Calculated properties

MgSnS2 (P4/nmm) / DFT (PBEsol) (remark: doubtful: the cell is unstable against strain in DFT) / C11 77.35 GPa / C12 17.52 GPa / C13 16.28 GPa / C33 49.78 GPa / C44 -19.30 GPa
platinum (Pt) / DFT (PBEsol) (remark: doubtful) / C11 359.8 GPa / Poisson's ratio ν_H in the Hill approximation 0.392 / longitudinal sound velocity v_l (polycrystalline) 4.195 km s⁻¹; vs experiment: C11 348.7 GPa (single crystal, 300 K, inelastic X-ray scattering), Poisson's ratio 0.39 (fcc, 293 K), longitudinal speed of sound 3.96 km/s (polycrystal, 293 K)
carbon (C) (I4/mmm) / rVV10 (remark: doubtful: the cell is unstable against strain in DFT) / C11 -166.9 GPa / C12 626.5 GPa / C13 6.89 GPa / C33 90.50 GPa / C44 -7.72 GPa
Sr2RhCoSi2 (P-4m2) / PET-OMat-S (machine-learned potential) / C11 107.6 GPa / C12 21.19 GPa / C13 -1.26 GPa / C33 -6.61 GPa / C44 -10.92 GPa
Ru6BSi2 (P-62m) / HSE06 hybrid DFT (remark: doubtful: the cell is unstable against strain in DFT) / C11 311.4 GPa / C12 423.8 GPa / C13 191.9 GPa / C33 542.2 GPa / C44 178.2 GPa
LuLiO2 (P63/mmc) / DFT (PBEsol) / C11 190.7 GPa / C12 68.80 GPa / C13 50.16 GPa / C33 249.3 GPa / C44 -4.39 GPa
Ni3Co4 (I4/mmm) / MACE-MPA-0 (machine-learned potential) / C11 155.6 GPa / C12 261.1 GPa / C13 179.9 GPa / C33 277.1 GPa / C44 142.7 GPa
hafnium germanate (HfGeO4) (I-4m2), on the lattice of TiGeO4 / SevenNet-l3i5+D3(BJ) (machine-learned potential) / C11 439.6 GPa / C12 201.1 GPa / C13 228.8 GPa / C33 290.0 GPa / C44 -44.93 GPa
Ni2AuAl (F-43m) / MACE-MPA-0 (machine-learned potential) / C11 149.7 GPa / C12 171.4 GPa / C44 76.69 GPa
BaPdS3 (P63/mmc) / DFT (PBEsol) (remark: doubtful: the cell is unstable against strain in DFT) / C11 83.37 GPa / C12 29.80 GPa / C13 27.48 GPa / C33 78.17 GPa / C44 -13.75 GPa
RuPt (Pm-3m), on the lattice of RuAl / PET-OMAD-S (machine-learned potential) / C11 235.9 GPa / C12 543.8 GPa / C44 288.8 GPa
cesium hexachlorocerate(IV) (Cs2CeCl6) (Fm-3m) / PBEsol+U (remark: doubtful: the differences between the cells may be largely numerical noise or rounding) / C11 15.37 GPa / C12 7.75 GPa
La2ScAlO6 (P-6m2) / SevenNet-0 (machine-learned potential) / C11 153.4 GPa / C12 104.7 GPa / C13 50.44 GPa / C33 314.4 GPa / C44 -148.2 GPa
RuNi3SiGe (P-6m2) / PET-OMat-S (machine-learned potential) / C11 133.5 GPa / C12 363.8 GPa / C13 115.6 GPa / C33 291.1 GPa / C44 3.10 GPa
BaLaC (P4/nmm) / MACE-MPA-0 (machine-learned potential) / C11 34.23 GPa / C12 51.12 GPa / C13 11.24 GPa / C33 18.20 GPa / C44 7.46 GPa
Pb2CuReO6 (Fm-3m) / PET-OMat-S (machine-learned potential) / C11 93.68 GPa / C12 134.5 GPa / C44 37.70 GPa
UCr2 (Fd-3m) / HSE06 hybrid DFT (remark: doubtful: the cell is unstable against strain in DFT) / C11 136.5 GPa / C12 243.6 GPa / C44 -97.85 GPa
TaAg2 (P6422) / PET-MAD-S 1.6 (machine-learned potential) / C11 256.8 GPa / C12 135.2 GPa / C13 100.7 GPa / C33 252.8 GPa / C44 -251.8 GPa
Zn3Hg2STe4 (R3m), on the lattice of Cd3Hg2STe4 / DFT (PBEsol) / C11 -43.91 GPa / C12 106.7 GPa / C13 11.93 GPa / C33 61.54 GPa / C44 6.68 GPa
Cs2TlScCl6 (P4/mmm) / PET-OMAD-S (machine-learned potential) / C11 43.22 GPa / C12 6.79 GPa / C13 3.39 GPa / C33 32.92 GPa / C44 -0.75 GPa
Rb3TaSeTe3 (R3m), on the lattice of K3TaSeTe3 / DFT (PBEsol) / C11 25.77 GPa / C12 18.41 GPa / C13 15.08 GPa / C33 39.24 GPa / C44 7.01 GPa
Ni3Sn2Sb (P4/mmm) / PET-OMat-S (machine-learned potential) / C11 98.24 GPa / C12 83.77 GPa / C13 87.64 GPa / C33 128.1 GPa / C44 -8.98 GPa
carbon disulfide (CS2) (P42/mnm), at 4 GPa / rVV10 / C11 31.30 GPa / C12 32.19 GPa / C13 23.76 GPa / C33 41.67 GPa / C44 9.88 GPa
Na2SrSiSe4 (I-42m) / DFT (PBEsol) (remark: doubtful: the cell is unstable against strain in DFT) / C11 55.47 GPa / C12 13.16 GPa / C13 16.89 GPa / C33 52.31 GPa / C44 8.84 GPa
Ni2CoSn (F-43m) / SevenNet-0 (machine-learned potential) / C11 133.3 GPa / C12 162.6 GPa / C44 57.86 GPa
TiIr2Ga (Fm-3m) / r2SCAN meta-GGA (remark: doubtful: the cell is unstable against strain in DFT) / C11 1.96 GPa / C12 369.5 GPa / C44 99.70 GPa
CrMo4Ni (P3m1) / SevenNet-0 (machine-learned potential) / C11 339.3 GPa / C12 272.8 GPa / C13 203.5 GPa / C33 396.6 GPa / C44 21.29 GPa
MnPtPdCu (F-43m) / PET-OMat-S (machine-learned potential) (remark: not the ground state) / C11 150.2 GPa / C12 159.1 GPa / C44 93.75 GPa
PbHg2ZnTe4 (I-4) / DFT (PBEsol) / C11 45.62 GPa / C12 34.86 GPa / C13 35.64 GPa / C33 50.06 GPa / C44 -4.10 GPa
Mo2Al3 (I4/mmm), on the lattice of Fe2Al3 / r2SCAN meta-GGA / C11 275.3 GPa / C12 484.9 GPa / C13 358.1 GPa / C33 373.0 GPa / C44 242.5 GPa
ScPtSi (I41md) / MACE-MPA-0 (machine-learned potential) / C11 106.8 GPa / C12 110.5 GPa / C13 117.5 GPa / C33 236.5 GPa / C44 36.73 GPa
Sc4Al2O (I4/mmm) / MACE-MPA-0 (machine-learned potential) / C11 137.6 GPa / C12 65.63 GPa / C13 41.78 GPa / C33 149.0 GPa / C44 -3.07 GPa